| formula | space group | theory | remark | result | measured |
|---|---|---|---|---|---|
| GGG (Gd3Ga5O12) | - | BEEF-vdW | - | bulk modulus B 146 GPa | bulk modulus = 168 GPa (garnet, single crystal, from measured elastic constants, Brillouin scattering) |
| Eu2ZnGe2OS6 | P-42_1m, No. 113 | r²SCANh | - | μ_spin(Eu) 6.86 Bohr magnetons | - |
| CaZn2P2 | P-3m1, No. 164 | LAK | - | volume 20 Å³ per atom | volume = 19.31 Å³/atom (diffraction) |
| cubic pyrochlore Cd2Re2O7 | - | MS2 | - | volume 12 Å³ per atom | volume = 12.13 Å³/atom (diffraction) |
| gahnite (ZnAl2O4) | - | PBE+D3 | the highest polar mode's | zone-center transverse-optic mode frequency ω_TO 641 cm^-1 | - |
| Sm2Mn3Sb4S12 | C2/m, No. 12 | SCAN | 4f moments left out | μ_spin(Mn) 4.25 Bohr magnetons | - |
| Cr23C6 | Fm-3m, No. 225 | PBE0 | - | volume 12 Å³ per atom | volume = 10.41 Å³/atom (diffraction) |
| columbite MgNb2O6 | - | PBE | - | E_form -2.7 eV per atom | formation enthalpy = -2576 kJ/mol (powder, DSC heat of reaction of MgO with Nb2O5) |
| beta-Mg2Si | - | r²SCAN | - | volume 21 Å³ per atom | volume = 21.22 Å³/atom (diffraction) |
| Rb5Li6B11O22 | C2, No. 5 | r²SCAN0 | - | volume 12 Å³ per atom | volume = 12.34 Å³/atom (153 K, diffraction) |
| Mg3Al2Si3O12 garnet | - | HSE06+D3 | - | theoretical E_g 7.3 eV | band gap = 8.7 eV (pyrope, 300 K, normal-incidence specular reflectance) |
| brownmillerite Sr2Co2O5 | Ima2, No. 46 | r²SCAN+U | - | volume 13 Å³ per atom | volume = 13.36 Å³/atom (diffraction) |
| delafossite CuInO2 | R-3m | HSE06+D3 | the highest of several in any direction | LO phonon frequency at Γ 744 cm^-1 | - |
| α-BaZn2As2 | Pnma, No. 62 | PBE0 | - | cell length a 10.068 Å; b 4.258 Å; cell parameter along the c axis 10.897 Å | a = 10.01, b = 4.246, c = 10.91 Å (diffraction, on the paper's own axes) |
| YB6 | Pm-3m | revPBE | - | bulk modulus B 168 GPa | bulk modulus = 165.9 GPa (cubic CaB6-type, 300 K, synchrotron X-ray diffraction in diamond anvil cell) |
| Ba2SmInTe5 | Cmc2_1, No. 36 | BEEF-vdW | - | E_form -1.3 eV per atom | - |